| formula | space group | system | method | remark | compression modulus [GPa] | observed |
|---|---|---|---|---|---|---|
| TaInO₂ | P-6m2, hexagonal | - | SevenNet-0 (machine-learned potential) | - | 116 | - |
| W₂MoO₉ | Cmmm, orthorhombic | - | PET-OMat-S (machine-learned potential) | - | 164 | - |
| RuGe | Pm-3m, cubic | - | MACE-MPA-0 (machine-learned potential) | - | 253 | - |
| InGa₂As₃ | P6₃mc, hexagonal | - | GFN1-xTB (tight binding) | - | 60 | - |
| NbWO₄ | Cmmm, orthorhombic | - | PBE | - | 257 | - |
| ZnAl2SnN4 | Pm | - | PET-OMat-S (machine-learned potential) | - | 156 | - |
| Al2Ru | Fm-3m | - | PBEsol | - | 135 | - |
| LiMg | P4/mmm, tetragonal | - | PET-OMAD-S (machine-learned potential) | doubtful | 25 | - |
| TaWMoSi₆ | Cm, monoclinic | - | SevenNet-0 (machine-learned potential) | - | 200 | - |
| Ag5CuGe2 | Pmm2 | - | MACE-MPA-0 (machine-learned potential) | - | 78 | - |
| HfZrTiSe₆ | P3m1, trigonal | - | MACE-MPA-0 (machine-learned potential) | - | 85 | - |
| ordered Si₀.₅Ge₀.₅ | Imm2, orthorhombic | - | Tersoff (force field) | - | 86 | - |
| CdNi₂O₄ | I4₁/a, tetragonal | - | PET-OMat-S (machine-learned potential) | - | 128 | - |
| CaGa2P2 | P63/mmc | - | PET-OMAD-S (machine-learned potential) | - | 66 | - |
| ordered SnSe₀.₅Te₀.₅ | R-3m, rhombohedral | - | SevenNet-0 (machine-learned potential) | - | 37 | - |
| GaAs (gallium arsenide) | P6₃/mmc, hexagonal | - | GFN1-xTB (tight binding) | - | 65 | GaAs (F-43m): bulk modulus 75.5 GPa (300 K, adiabatic) |
| ordered Cd₀.₅Zn₀.₅GeO₃ | R3, rhombohedral | - | SevenNet-l3i5 (machine-learned potential) | - | 110 | - |
| anti-Ruddlesden-Popper Ba4Sb2O | I4/mmm | - | PBEsol | - | 39 | - |
| CdAl₂O₄ (cadmium aluminate) | Pnma, orthorhombic | - | MACE-MPA-0 (machine-learned potential) | - | 156 | - |
| Pb2TiHfO6 | P4/mmm | - | PBE | - | 167 | - |
| ordered Sn₀.₁₂₅Si₀.₈₇₅ | P-4m2, tetragonal | - | r2SCAN | - | 88 | - |
| LaSc₂S₄Br | P4/mmm, tetragonal | - | PET-MAD-S 1.6 (machine-learned potential) | - | 54 | - |
| LaSrBi | Imm2 | - | PET-MAD-S 1.6 (machine-learned potential) | - | 39 | - |
| RbAsF₆ (rubidium hexafluoroarsenate) | R-3, rhombohedral | - | PBE | - | 9 | - |
| Ba₂RuTaO₆ | Fm-3m, cubic | - | MACE-MPA-0 (machine-learned potential) | - | 162 | - |
| TmNiP | F-43m, cubic | - | PET-OMat-S (machine-learned potential) | - | 123 | - |
| hexagonal indium nitride | - | - | r2SCAN | - | 136 | bulk modulus 144 GPa (wurtzite, X-ray diffraction) |
| ordered Mg₀.₅Hg₀.₅Se₀.₇₅Te₀.₂₅ | Cm, monoclinic | - | PET-MAD-S 1.6 (machine-learned potential) | - | 43 | - |
| InTe (indium monotelluride) | P6₃/mmc, hexagonal | - | PET-OMAD-S+D3(BJ) (machine-learned potential) | - | 29 | InTe (I4/mcm): bulk modulus 28.7 GPa (high-pressure diffraction) |
| YGaO₃ | P6₃/mmc, hexagonal | - | SevenNet-l3i5 (machine-learned potential) | - | 163 | - |
| SnPbSi₆ | P-42m, tetragonal | in the unit cell of SnGeSi₆ | PBE | - | 94 | - |
| PdCuSn₈ | C222, orthorhombic | - | MACE-MPA-0 (machine-learned potential) | - | 51 | - |